DFT results

## orthorhombic BaTiO3 (Amm2), -3% biaxial strain in the (001) plane, other dimensions held
optB88-vdW results
computed E_gap: 2.02 eV
measured: unstrained BaTiO3 (tetragonal, P4mm): band gap = 3.3 eV

## rhombohedral GeCrTe3 (R-3), +2% biaxial strain in the (0001) plane
PBE+D3(BJ) results
computed E_gap: 0.00 eV
measured: unstrained GeCrTe3 (R-3): band gap = 0.6 eV (indirect, approximate)

## Al4TeSe2S, sheet
DFT-PBEsol results
computed E_gap: 1.42 eV

## orthorhombic SrCa2MgPb2 (Pmn21)
DFT-PBE results
computed E_gap: 0.00 eV

## monoclinic CsSc3Au2Te6 (C2/m), -0.75% uniaxial strain along [010]
DFT (LDA) results
computed E_gap: 0.00 eV

## InCuO (Cmme), at 5 GPa
revPBE results
computed E_gap: 0.00 eV

## tetragonal BaCuTeF (P4/nmm)
DFT-HSE06 results
computed E_gap: 1.89 eV
measured: band gap = 2.3 eV

## monoclinic TaNbO5 (Cm)
GW (G0W0@PBE) results
computed E_gap: 3.49 eV